compound & symmetry & system & functional & remark & result & measured \\
\hline
IrSbP & P2$_1$/c, monoclinic & vacant antimony site, growth conditions giving the lowest defect formation energy & r2SCAN with HSE06 band edges & - & formation energy with Fermi level in mid gap 3.26 eV & - \\
La$_2$PdSb$_2$ & P6$_3$mc, hexagonal & (0001) slab, outermost layer half a plane of La, subsurface Sb & r2SCAN+rVV10 & - & work function 1.74 eV & - \\
GeSiS$_3$ & P2$_1$/c, monoclinic & vacant silicon site & r2SCAN+rVV10 with HSE06 band edges & further charges may be stable & emission width at 300 K (electron capture at charge -1) 0.43 eV & - \\
Sr$_4$CaO$_5$ & I4/m, tetragonal & chlorine substitutional on oxygen, 2b site (0, 0, 0.5) & r2SCAN with HSE06 band edges & further charges may be stable & transition level above valence band (+1/0) 4.87 eV; transition level below conduction band (+1/0) 0.02 eV & - \\
La$_2$MoO$_6$ & I4$_1$/acd, tetragonal & interstitial oxygen & r2SCAN with HSE06 band edges & - & unpaired electrons (charge +2) 0.00; unpaired electrons (charge +1) 1; unpaired electrons (charge 0) 0.00; unpaired electrons (charge -2) 0.00 & - \\
LuRu3O9 & P21/m & (001) surface, ending in half a plane of Ru over O, from the bulk band edges & HSE06 & - & ionization potential 7.72 eV & - \\
ZrS$_2$ (zirconium disulfide) & P6$_3$mc, hexagonal & (0001) slab, outermost layer S, subsurface Zr, from the bulk band edges & r2SCAN+rVV10 & - & ionization potential 6.55 eV & ZrS2 (P-3m1): ionisation energy 6.9 eV (single crystal, (001) face, photoemission threshold) \\
alpha-alumina & R-3c, rhombohedral & carbon substitutional on oxygen neighboring a carbon substitutional on oxygen & PBE0 & C_O–C_O(+8) may not be converged; C_O–C_O(+6) may not be converged; the host may rearrange around C_O–C_O(+8); a level of C_O–C_O may be missing & transition level above valence band (+8/+6) 0.69 eV & - \\